| compound | space group | case | theory | remark | highest phonon wavenumber at q = 0 (without LO–TO splitting) [cm^-1] | measured |
|---|---|---|---|---|---|---|
| rhombohedral ordered Hg₀.₂Mg₀.₈S₀.₂Te₀.₈ | R3m, rhombohedral | - | r2SCAN | without LO-TO splitting | 361 | - |
| tetragonal Au1 Sb1 Sr2 | P4/mmm, tetragonal | - | PBEsol | without LO-TO splitting | 148 | - |
| trigonal Ca2 Ni3 | P-3m1, trigonal | lattice fixed to that of Sr₂Ni₃ | HSE06 | without LO-TO splitting | 255 | - |
| monoclinic ordered Cs₀.₄Na₀.₆H | C2/m, monoclinic | - | r2SCAN | without LO-TO splitting | 835 | - |
| B2 CoGa | Pm-3m | -1% uniaxial strain along [001] | r2SCAN | without LO-TO splitting | 247 | - |
| cubic manganese telluride (MnTe) | F-43m, cubic | - | HSE06 | without LO-TO splitting | 178 | MnTe (F-43m): highest zone-centre phonon 190 cm⁻¹ (film, 17 K, Raman scattering) |
| tetragonal Ba1 F1 S2 Y1 | P4/mmm, tetragonal | - | PET-MAD-S 1.6+D3(BJ) (machine-learned potential) | without LO-TO splitting | 457 | - |
| tetragonal ordered ZrSiTe₀.₅Se₀.₅ | P4mm, tetragonal | +2% (110) biaxial strain, out-of-plane dimension fixed | r2SCAN | without LO-TO splitting | 334 | - |
| orthorhombic cobalt monoboride (CoB) | Pnma, orthorhombic | +1.6% (001) biaxial strain, out-of-plane dimension fixed | MACE-MPA-0 (machine-learned potential) | without LO-TO splitting | 610 | - |
| Ag2CdI4 | I-42m | - | r²SCAN+D4 | without LO-TO splitting | 144 | - |
| rhombohedral germanium selenide (GeSe) | R-3m, rhombohedral | - | r²SCAN+rVV10 | without LO-TO splitting | 258 | GeSe (gamma, hexagonal layered, P63mc): highest zone-centre phonon 269 cm⁻¹ (Raman spectroscopy) |
| monoclinic Ac1 In1 Se2 | P2₁/m, monoclinic | - | MACE-MPA-0+D3(BJ) (machine-learned potential) | without LO-TO splitting | 161 | - |